Computed values

1. MgCdZnSe3 (Imm2, #44): OFR2 mean atomic volume 25.4 Å³/atom
2. PdTa2S4Se2 (C2/m, #12): rVV10 E_form -0.85 eV/atom
3. AsPO2F6 (P-1, #2): SevenNet-l3i5+D3(BJ) (machine-learned potential) Hill-averaged shear modulus GH 5.65 GPa, E_VRH 14.49 GPa, polycrystalline Poisson's ratio ν (Hill average) 0.282
4. Co5NiPt3 (P31m, #157): SOGGA11 magnetic moment 1.15 Bohr magnetons per atom
5. Ag8BC3 (Pm-3m, #221): DFT (PBEsol) (remark: doubtful: the cell and its end members may not have kept one structure) mixing energy relative to Ag2B and Ag2C in the Fm-3m structure -0.459 meV atom⁻¹
6. Ta2NbWRu2 (Cmmm, #65): HSE06 hybrid DFT DOS within ~0.2 eV of EF 0.383 states/eV per atom
7. Sb2Se2Te (R-3m, #166), under +3% shear between [11-20] and [0001]: r2SCAN+D3(BJ) lowest zone-center optical phonon frequency (negative if imaginary) 46.34 cm⁻¹
8. K2MnCl4Br2 (I4/mmm, #139), (001) plane strained biaxially by -1.2%: EV93 maximum spin magnetic moment on a single atom 3.014 μ_B
9. Ta2CuCS2 (P3m1, #156): PET-OMAD-S (machine-learned potential) Hill-averaged shear modulus GH 44.45 GPa, E_VRH 122.0 GPa, C11 229.6 GPa, C12 90.12 GPa, C13 136.4 GPa, C33 286.8 GPa
10. matlockite-type BaFBr: vdW-DF-C09 mean atomic volume 24.7 Å³/atom [experiment: volume = 25.20 Å³/atom (diffraction)]
11. AlB2N3 (Cm), +1% biaxial strain in the (001) plane: r2SCAN+rVV10 mean atomic volume 8.7 Å³/atom
12. BaSr3SbBr5 (Imm2, #44), (010) plane strained biaxially by -2.4%: BEEF-vdW calculated bandgap energy 1.37 eV
13. Ti3Mo2Ni (P4/mmm), on the lattice of Ti3Mo2Al: DFT (PBEsol) DOS within ~0.2 eV of EF 1.101 states/eV per atom, direction-averaged ωp 4.862 eV, in-plane Drude plasma frequency 5.214 eV, intraband plasma frequency ωp (E ∥ c) 4.068 eV, directionally averaged resistivity–mean free path product 7.893 10⁻¹⁶ Ω m², ρλ figure of merit for basal-plane transport 6.677 10⁻¹⁶ Ω m²
14. CsRb3Mg4Bi4 (I4mm, #107): HSE06 hybrid DFT E_form -0.57 eV/atom
15. Sc2PSb (P4/mmm): DFT (PBEsol) E_form -1.14 eV/atom
16. MgCuInS3 (Cm, #8): r2SCAN meta-GGA (remark: doubtful) harmonic mean of the directional hole effective masses 0.569 m_e
17. ScAlN2 (R-3m, #166), under biaxial strain of +3% in the (0001) plane, other dimensions fixed: r2SCAN meta-GGA mean nearest-neighbor separation 2.171 Å, d_min(Al–first shell) 2.127 Å, longest Al bond length in the first coordination shell 2.147 Å
18. SrCeHg2 (P4/mmm, #123): DFT (PBEsol) magnetic moment 0.23 Bohr magnetons per atom
19. AgMn2InTe4 (I-42m, #121): PBEsol+DMFT maximum PM-phase persistent d-shell moment 4.817 μ_B, largest unscreened (instantaneous) d-shell local moment 4.836 μ_B
20. Ca2Al2Se5 (P-3m1, #164), (0001) plane strained biaxially by +1.5%: MACE-MPA-0+D3(BJ) (machine-learned potential) lowest zone-center optical phonon frequency (negative if imaginary) 33.07 cm⁻¹
21. LaFeRhSi2 (F222, #22): DFT (PBEsol) mean atomic volume 16.5 Å³/atom
22. antiperovskite Mg3NSb, under biaxial strain of +1.6% in the (001) plane, other dimensions fixed: LAK strain energy 4.737 meV atom⁻¹, direction-averaged in-plane stress σip (positive for tension) 3.030 GPa
23. W2VSi2Ge (Cmmm, #65), cell parameters taken from Ti2VSi2Ge: r2SCAN meta-GGA DOS within ~0.2 eV of EF 0.632 states/eV per atom, direction-averaged ωp 6.814 eV, directionally averaged resistivity–mean free path product 6.946 10⁻¹⁶ Ω m²
24. Pd2SSe (P-4m2, #115): DFT (PBEsol) mean atomic volume 19.8 Å³/atom